formula	symmetry	measured	theory	remark	result
Sc₃BiC	R3̄m, #166	-	r²SCAN	-	density 6.236 g/cm³; mean distance to the nearest neighbour 2.468 Å; mean distance from C to its 6 nearest neighbours 2.280 Å
CaMgB₈	Pmn2₁, #31	-	r²SCAN	-	density 2.671 g/cm³; mean distance to the nearest neighbour 1.871 Å; lattice constant a 4.380 Å; lattice constant b 5.407 Å; lattice constant c 7.921 Å; mean distance from Mg to its 11 nearest neighbours 2.679 Å
Au₁₀ZnAgSb₂	I4/mmm, #139	-	r²SCAN	-	density 14.52 g/cm³; mean distance to the nearest neighbour 2.877 Å; lattice constant a 5.798 Å; lattice constant c 16.23 Å; mean distance from Ag to its 12 nearest neighbours 2.907 Å; mean distance from Zn to its 12 nearest neighbours 2.887 Å
Ni₃Al₂ZnGa	C2/m, #12	-	r²SCAN	-	density 6.632 g/cm³; mean distance to the nearest neighbour 2.449 Å; lattice constant a 5.713 Å; lattice constant b 8.009 Å; lattice constant c 4.893 Å; β of the conventional cell 125.3 °
La₂Y₆AgAu₃	I4mm, #107	-	PBEsol	-	density 8.046 g/cm³; mean distance to the nearest neighbour 3.135 Å; lattice constant a 5.041 Å; lattice constant c 24.53 Å; mean distance from Ag to its 8 nearest neighbours 3.081 Å; mean distance from Au to its 8 nearest neighbours 3.070 Å
TaSn2S3Te3	Cm	-	r²SCAN+D3(BJ)	-	density 5.967 g/cm³; mean distance to the nearest neighbour 2.638 Å; lattice constant a 14.38 Å; lattice constant b 3.693 Å; lattice constant c 9.841 Å; β of the conventional cell 107.1 °
Ti4Ir4Si3Ge	Pm	-	r²SCAN	-	density 10.55 g/cm³; mean distance to the nearest neighbour 2.484 Å; lattice constant a 6.270 Å; lattice constant b 3.870 Å; lattice constant c 7.248 Å; β of the conventional cell 90.19 °
Au₂HgSiSTe₃	Cm, #8	-	PBEsol	-	density 7.821 g/cm³; mean distance to the nearest neighbour 2.452 Å; lattice constant a 8.900 Å; lattice constant b 8.642 Å; lattice constant c 7.180 Å; β of the conventional cell 127.1 °
BaSr₃O₄	Amm2, #38	-	HSE06	-	density 4.053 g/cm³; mean distance to the nearest neighbour 2.427 Å; lattice constant a 4.113 Å; lattice constant b 9.514 Å; lattice constant c 9.719 Å; mean distance from Ba to its 4 nearest neighbours 2.539 Å
Ba₂ZrMnO₆	Fm3̄m, #225	-	HSE06	not the ground state	density 6.591 g/cm³; mean distance to the nearest neighbour 2.127 Å; lattice constant a 8.046 Å; mean distance from Ba to its 12 nearest neighbours 2.846 Å
InGa4AlAs5N	P3	-	r²SCAN	-	density 5.294 g/cm³; mean distance to the nearest neighbour 2.256 Å; lattice constant a 6.775 Å; lattice constant c 6.386 Å; mean distance from N to its 4 nearest neighbours 2.014 Å; mean distance from As to its 4 nearest neighbours 2.492 Å
Rb₂SnI₆ (rubidium hexaiodostannate)	P2₁/c, #14	a = 7.943, b = 7.976 Å (100 K, synchrotron powder XRD, on the paper's own axes)	r²SCAN	-	density 4.364 g/cm³; mean distance to the nearest neighbour 3.078 Å; lattice constant a 8.154 Å; lattice constant b 8.282 Å; lattice constant c 14.31 Å; β of the conventional cell 124.1 °
Ti₃Se₃S₂Te	Cm, #8	-	r²SCAN+D3(BJ)	-	density 4.807 g/cm³; mean distance to the nearest neighbour 2.484 Å; lattice constant a 6.103 Å; lattice constant b 10.57 Å; lattice constant c 6.131 Å; β of the conventional cell 91.06 °
W₂Sn₂Te₅S₃	P1, #1	-	rVV10	-	density 6.639 g/cm³; mean distance to the nearest neighbour 2.634 Å; lattice constant a 6.861 Å; lattice constant b 7.054 Å; lattice constant c 7.938 Å; mean distance from Te to its nearest neighbour 2.813 Å
UNi₅	F4̄3m, #216	density = 11.31 g/cm³ (face-centered cubic), a = 6.783 Å (PdBe5 type)	PBEsol	-	density 11.92 g/cm³; mean distance to the nearest neighbour 2.482 Å; lattice constant a 6.666 Å; mean distance from Ni to its 6 nearest neighbours 2.438 Å
AlNi3Te4Br4	P1	-	rev-vdW-DF2	-	density 6.018 g/cm³; mean distance to the nearest neighbour 2.533 Å; lattice constant a 6.751 Å; lattice constant b 7.240 Å; lattice constant c 7.278 Å; mean distance from Ni to its 6 nearest neighbours 2.579 Å
BaSrZr₂O₆	Imm2, #44	-	PBEsol	-	density 5.896 g/cm³; mean distance to the nearest neighbour 2.190 Å; lattice constant a 5.858 Å; lattice constant b 8.238 Å; lattice constant c 5.875 Å; mean distance from Sr to its 5 nearest neighbours 2.623 Å
Sr12AgPt3	R-3	-	r²SCAN	-	density 4.107 g/cm³; mean distance to the nearest neighbour 3.016 Å; lattice constant a 7.517 Å; lattice constant c 43.25 Å; mean distance from Pt to its 6 nearest neighbours 3.014 Å; mean distance from Ag to its 6 nearest neighbours 3.182 Å
SrMo₃W₃S₈	P1, #1	-	r²SCAN	-	density 6.754 g/cm³
FeCoNi₃	Cm, #8	-	r²SCAN	-	density 8.916 g/cm³; mean distance to the nearest neighbour 2.443 Å; lattice constant a 7.771 Å; lattice constant b 3.526 Å; lattice constant c 5.493 Å; β of the conventional cell 134.0 °
VSn₂TaTe₂Se₆	Pm, #6	-	r²SCAN+D3(BJ)	-	density 6.341 g/cm³; mean distance to the nearest neighbour 2.625 Å; lattice constant a 6.889 Å; lattice constant b 3.615 Å; lattice constant c 12.62 Å; β of the conventional cell 93.15 °
CsAuO	I4/mmm	a = 10.16, c = 6.17 Å (diffraction); CsAuO (tetragonal, KAgO type, I-4): density = 7.26 g/cm³ (directly measured density)	HSE06	-	density 6.932 g/cm³; mean distance to the nearest neighbour 2.371 Å; lattice constant a 10.31 Å; lattice constant c 6.237 Å; mean distance from Cs to its 4 nearest neighbours 3.096 Å
Mg₂ZnCdTe₄	I4̄, #82	-	HSE06	-	density 4.657 g/cm³; mean distance to the nearest neighbour 2.725 Å; mean distance from Zn to its 4 nearest neighbours 2.676 Å; mean distance from Cd to its 4 nearest neighbours 2.836 Å
V₄Co₄SiGe₃	P4̄3m, #215	-	PBEsol	-	density 7.130 g/cm³; mean distance to the nearest neighbour 2.340 Å; lattice constant a 5.425 Å; mean distance from Si to its 4 nearest neighbours 2.321 Å; mean distance from Ge to its 4 nearest neighbours 2.359 Å
Sc₂TaV₅Ru₈	I4/mmm, #139	-	r²SCAN	-	density 9.701 g/cm³; mean distance to the nearest neighbour 2.627 Å; lattice constant a 6.107 Å; lattice constant c 12.25 Å; mean distance from V to its 8 nearest neighbours 2.640 Å; mean distance from Ta to its 8 nearest neighbours 2.647 Å
ZrSiC2	Cm	-	r²SCAN	-	density 4.614 g/cm³; mean distance to the nearest neighbour 1.967 Å; mean distance from Zr to its 5 nearest neighbours 2.271 Å
NbCoC₂	P4/mmm, #123	-	r²SCAN	-	density 7.327 g/cm³; mean distance to the nearest neighbour 2.130 Å; mean distance from Nb to its 6 nearest neighbours 2.152 Å; mean distance from Co to its 6 nearest neighbours 2.152 Å
La₂O₃ (lanthanum oxide)	Pnma, #62	La2O3 (hexagonal, P-3m1): density = 6.51 g/cm³ (X-ray)	HSE06	-	density 6.858 g/cm³; mean distance to the nearest neighbour 2.402 Å; lattice constant a 6.287 Å; lattice constant b 3.588 Å; lattice constant c 13.99 Å; mean distance from La to its 7 nearest neighbours 2.558 Å
Hf₁₂Te₃S	P1, #1	-	r²SCAN	-	density 12.50 g/cm³; mean distance to the nearest neighbour 2.785 Å; lattice constant a 5.472 Å; lattice constant b 8.300 Å; lattice constant c 8.334 Å; mean distance from Te to its 9 nearest neighbours 2.920 Å
AlGa₅PAs₂Sb₃	Cm, #8	-	HSE06	-	density 5.038 g/cm³; mean distance to the nearest neighbour 2.476 Å; lattice constant a 13.77 Å; lattice constant b 4.154 Å; lattice constant c 11.74 Å; β of the conventional cell 115.3 °
Y6AgAuZn4	I4/mmm	-	r²SCAN	-	density 6.666 g/cm³; mean distance to the nearest neighbour 3.084 Å; lattice constant a 5.059 Å; lattice constant c 21.41 Å; mean distance from Ag to its 8 nearest neighbours 3.110 Å; mean distance from Au to its 8 nearest neighbours 3.110 Å
Y3In3Se2S4	P1	-	PBEsol	-	density 4.856 g/cm³; mean distance to the nearest neighbour 2.825 Å; lattice constant a 6.840 Å; lattice constant b 6.840 Å; lattice constant c 7.908 Å; mean distance from Se to its 3 nearest neighbours 2.857 Å